Calculated properties

Crystal  Symmetry  Case  Method  Remark  Result  observed
CuFeSb  No. 166  -  DFT (LDA)  -  density of electronic states g(E) within roughly 0.4 eV on either side of the Fermi level 0.774 states/eV per atom; spin polarization ratio near the Fermi energy -36.87 %; highest spin moment of any atom 1.734 Bohr magnetons  CuFeSb (P4/nmm): ordered moment 1.5 μB (for Fe, neutron powder diffraction)
Ag2AsSe3  Imm2  (010) surface, 12.0 Å film  BLYP  doubtful: it includes the strain energy of another functional's geometry  E_surf 0.2 J/m^2  -
Mo3Co  Pm-3n  -  SevenNet-0 (machine-learned potential)  -  bulk modulus K 272 GPa  -
TiCo6Al5  No. 65  -  vdW-DF2  -  density of electronic states g(E) within roughly 0.4 eV on either side of the Fermi level 0.615 states/eV per atom  -